C6H12PN3S (R3m): theory against experiment

Volume: calculated: r2SCAN+rVV10 8.7 Å³/atom | lab: 9.02 Å³/atom (diffraction)